## Hf4NiPd7Sn4 [P-43m]
PBEsol results
atomic volume: 17.1 A^3/atom

## C6H9N3S2 [P21, No. 4], -2.4% biaxial strain parallel to (001)
r2SCAN+D3(BJ)-ATM results
elastic strain energy: 0.739 meV atom⁻¹
average of the two in-plane principal stresses (tension taken as positive): -0.384 GPa

## Sr3MnN3 [P63/m], no spin
mBEEF results
DOS near EF (about ±0.4 eV): 0.701 states/eV per atom

## BeAg2GeSe4 [Aem2, No. 39]
revTPSS results
remark: doubtful: it includes the strain energy of another functional's geometry
relative energy E_rel (reference: I-4 ordering): 76.67 meV atom⁻¹

## Fe3Sn [P63/mmc, No. 194], +0.5% biaxial strain parallel to (10-10)
HSEsol results
remark: doubtful
atomic volume: 14.2 A^3/atom
measured: unstrained Fe3Sn (P63/mmc): volume 13.98 Å³/atom (diffraction)

## TiZrSnS6 [R3, No. 146]
rev-vdW-DF2 results
remark: doubtful: the gap is so narrow that the bands may be inverted
hole effective mass (harmonic mean over directions): 0.649 m_e

## RaAs2O6 [P-31m]
PBEsol results
CBM effective mass: 0.40 m_e

## ZrNbSnS6 [Cm, No. 8]
r2SCAN+D3(BJ) results
average Nb-site bond length (6 nearest neighbors): 2.485 angstrom

## Ag5BiO5 [C2/m, No. 12]
mBEEF results
DOS near EF (about ±0.4 eV): 0.325 states/eV per atom

## PuAl3 [R-3m, No. 166], +3.6% uniaxial deformation along [11-20]
PBEsol results
remark: not the ground state
DOS near EF (about ±0.4 eV): 1.668 states/eV per atom
degree of spin polarisation around EF: 71.90 %
largest local spin magnetic moment μ_spin: 4.807 μ_B
elastic strain energy: 7.515 meV atom⁻¹
axial stress under uniaxial loading (tensile positive): 3.337 GPa

## Hf3Zr3CoSb2 [P-62m]
SG4 results
elastic constant C33: 206.1 GPa
elastic constant C44: 95.38 GPa
Hill-averaged Poisson ratio: 0.250
polycrystalline longitudinal elastic wave velocity vl: 4.843 km s⁻¹
polycrystalline transverse sound velocity: 2.795 km s⁻¹
θD from the mean sound velocity: 338.8 K

## ordered Na0.5Li0.5VS2 [P-3m1, No. 164], lattice parameters set to NaLiTa2S4 values
HSE06 results
theoretical lowest direct band-gap energy E_dir: 0.676 eV
hole effective mass (harmonic mean over directions): 1.070 m_e
Hill shear modulus: 45.41 GPa
Hill-averaged Young's modulus: 107.5 GPa
elastic constant C11: 140.9 GPa
elastic constant C12: 32.45 GPa

## SeS [P1, No. 1]
GLLB-SC results
theoretical lowest direct band-gap energy E_dir: 3.188 eV

## LaCdPb [P63mc, No. 186]
OFR2 results
DOS near EF (about ±0.2 eV): 0.660 states/eV per atom

## Pb4CdSeTe4 [I4/mmm, No. 139]
PBEsol results
atomic volume: 31.6 A^3/atom

## Ag5PdAl9 [R3, No. 146], +3.6% biaxial strain parallel to (10-10)
r²SCAN results
c: 16.47 angstrom
D_calc: 5.484 g/cm3
nearest-neighbor distance averaged over all atoms: 2.608 angstrom
shortest Ag–neighbor distance in the first coordination shell: 2.614 angstrom
largest Ag–ligand distance in the first coordination shell: 3.380 angstrom
strain along the (10-10) plane normal: -3.307 %